Computed values

A15 Ti3Ir (Pm-3n, cubic) / DFT (PBE) / volume 15.8 Å³ per atom [measured: volume = 15.64 Å³/atom (diffraction)]
Na2PdC2 (P-3m1) / DFT (PBEsol) (remark: doubtful) / mean clamped-ion dielectric constant 7.830 / isotropically averaged refractive index n(λ → ∞) 2.798
Ba10P5ClBr4 (R-3m) / DFT (PBEsol) / computed minimum vertical band gap 1.086 eV
TiMoCo2Si2 (titanium molybdenum cobalt silicide) (P21/m, monoclinic) / PET-OMat-S (machine-learned potential) / volume 12.8 Å³ per atom